Within PBE+D3(BJ), YI3 (P-31m) (on the lattice of BiI3) is found to have a calculated E_g (direct) of 2.789 eV. In experiments on unstrained SnS (orthorhombic layered Pmcn, Pnma), the smallest direct gap is 1.29 eV (300 K, polarised photoluminescence). beta-SnS (Cmcm) (+2.4% uniaxial strain along [001]) was studied in HSE06@PBE, where its calculated E_g (direct) equals 1.091 eV. As measured, LiF (Fm-3m) has a band gap of 13.6 eV (direct). Within GW (G₀W₀@PBE), LiF (Fm-3m) is found to have a calculated E_g (direct) of 13.14 eV. Within GLLB-SC, AlGaN2 (Pmn2_1) is found to have a calculated E_g (direct) of 4.392 eV. NbLaSe4 (I4_1/a) (-1% biaxial strain in the (001) plane) was studied in HSE06@PBE, where its calculated E_g (direct) equals 1.787 eV. Within PBEsol0, Cd4S3Te (P3m1) (-3.6% biaxial strain in the (0001) plane, other dimensions held) is found to have a calculated E_g (direct) of 0.988 eV. Within HSE06, Al2MgS2Se2 (R-3m) (-2.4% biaxial strain in the (0001) plane, other dimensions held) is found to have a calculated E_g (direct) of 3.685 eV. When Si3N4 (P31c) is measured, the optical gap is 5.6 eV (powder, diffuse reflectance edge). Within HSE06@PBE, α-Si3N4 (P31c) is found to have a calculated E_g (direct) of 6.162 eV. beta-Zn2V2O7 (C2/m) (at 1.5 GPa) was studied in PBE, where its calculated E_g (direct) equals 2.322 eV. Be3Na2S4 (P-6m2) (-1.2% biaxial strain in the (0001) plane) was studied in rSCAN, where its calculated E_g (direct) equals 2.728 eV. Within PBE0, CuK2Sb (Cmcm) (+2% biaxial strain in the (001) plane, other dimensions held) is found to have a calculated E_g (direct) of 2.654 eV. Al2PbS4 (Cccm) (+2% biaxial strain in the (001) plane) was studied in r²SCAN, where its calculated E_g (direct) equals 3.048 eV. AlGaInAs3 (P3m1) (-0.75% uniaxial strain along [11-20]) was studied in r²SCAN, where its calculated E_g (direct) equals 0.416 eV. SnSiGe2 (P-4m2) was studied in HSE06 (remark: doubtful: the step to a band edge, which was taken from another method's bands, may not hold here), where its calculated E_g (direct) equals 0.718 eV. Within HSE06@PBE, InI (Cmcm) is found to have a calculated E_g (direct) of 1.815 eV. Within GW (G₀W₀@PBE), GeSiN2O (Cc) is found to have a calculated E_g (direct) of 6.004 eV.